Ga3Rh2Ru in P4/mmm, no. 123 / r²SCAN+D3(BJ) / atomic volume: 13.3 Å³/atom
Nb5Te4 in I4/m, no. 87 / PET-OMat-S (machine-learned potential) / atomic volume: 22.7 Å³/atom; vs measured: volume 21.63 Å³/atom (diffraction)
PuSb in Fm-3m / PBEsol / atomic volume: 29.2 Å³/atom; vs measured: volume 30.15 Å³/atom (diffraction)
Mg2NH in Fd-3m, no. 227 / PBEsol / atomic volume: 11.1 Å³/atom